First-principles data

Calculations on Cs4GeP4Se12 in Pca21 with RPBE (remark: it relaxed far from the starting structure) yield a lattice constant a of 16.067 Å, a lattice constant b of 8.446 Å and a lattice constant c of 26.213 Å. Experimentally, Cs4GeP4Se12 (Pca21) has a = 14.327, b = 7.62, c = 24.63 Å (293 K, diffraction, on the paper's own axes).

Calculations on Heusler SnTiCo2 with r²SCAN yield a lattice constant a of 6.056 Å. In the lab, it shows a = 6.066 Å (L2_1 Heusler, 300 K).

Calculations on RhHf in Pm-3m with OFR2 yield a lattice constant a of 3.235 Å. Measurements on it find a = 3.227 Å (experimental value quoted from Pearson's Handbook).

With revPBE, we obtain for pyrite-type SiP2 in Pa-3 a lattice constant a of 5.766 Å. Experimentally, it has a = 5.705 Å (pyrite).

With r2SCAN+D4, we obtain for alpha-Sm a lattice constant a of 3.668 Å and a lattice constant c of 26.363 Å. In experiments on it, a = 3.611, c = 26.22 Å (rhombohedral).

With BEEF-vdW, we obtain for hetaerolite (Mn2ZnO4) a lattice constant a of 5.760 Å and a lattice constant c of 9.566 Å. Experimentally, Mn2ZnO4 (I41/amd) has a = 8.087 Å (spinel, face-centred spinel cell).

Calculations on Pb3B3O10N in Pnma with HSEsol yield a lattice constant a of 10.320 Å, a lattice constant b of 7.947 Å and a lattice constant c of 11.045 Å. Measurements on it find a = 10.348, b = 7.891, c = 11.212 Å (293 K, diffraction, on the paper's own axes).

Calculations on NaBaP3O9 in P212121 with HSE06+D3 yield a lattice constant a of 5.703 Å, a lattice constant b of 11.002 Å and a lattice constant c of 12.187 Å. Experimentally, it has a = 5.785, b = 11.055, c = 12.278 Å (diffraction, on the paper's own axes).

With BLYP, we obtain for penroseite (NiSe2) a lattice constant a of 6.141 Å. In the lab, it shows a = 5.96 Å (pyrite).

Calculations on Al5Co2 in P63/mmc with optB88-vdW yield a lattice constant a of 7.671 Å and a lattice constant c of 7.574 Å. As measured, it has a = 7.68 Å (hP28).

With BLYP, we obtain for ThS in Fm-3m a lattice constant a of 5.823 Å. Experimentally, ThS (Fm-3m) has a = 5.683 Å (NaCl type, single crystal, X-ray diffraction).

With OFR2, we obtain for chalcopyrite SnCdAs2 a lattice constant a of 6.105 Å and a lattice constant c of 11.962 Å. When it is measured, a = 6.089, c = 11.925 Å (chalcopyrite, 298 K).